Computed values

rev-vdW-DF2 run on monoclinic MoW₂NbS₅Te₃ [Pm, no. 6], -1% biaxial strain in the (001) plane finished: density of states within about 0.4 eV of the Fermi level = 0.384 states/eV per atom, energy relative to the unstrained cell = 2.501 meV/atom, mean in-plane stress, positive in tension = -1.836 GPa
PBE run on orthorhombic Sn₂CuAg₅ [Pmm2, no. 25], -0.75% uniaxial strain along [100] finished: density of states within about 0.2 eV of the Fermi level = 0.298 states/eV per atom, energy relative to the unstrained cell = 0.367 meV/atom, uniaxial stress, positive in tension = -0.553 GPa
PET-OMat-S (machine-learned potential) run on NbMoN2 [P-3m1], -3% uniaxial strain along [0001] finished: energy relative to the unstrained cell = 16.09 meV/atom, uniaxial stress, positive in tension = -15.96 GPa
MACE-MPA-0 (machine-learned potential) run on Ba2RuSnO6 [P4/mmm] (remark: without LO-TO splitting) finished: highest zone-center phonon frequency = 615 cm⁻¹
Vashishta (force field) run on wurtzite SiC, -0.75% biaxial strain in the (0001) plane finished: volume = 10 Å³ per atom [expt.: unstrained SiC (P63mc): volume = 10.34 Å³/atom (diffraction)]
PBE+U run on rhombohedral BiFe₂AsO₆ [R3, no. 146], spins ferromagnetic finished: net magnetic moment = 1.0 μB per atom
PBE run on tetragonal Ag₂Sc [I4/mmm, no. 139] finished: computed band gap = 0.0 eV
optB88-vdW run on monoclinic Hf₄Se₇Te [Cm, no. 8] finished: volume = 27 Å³ per atom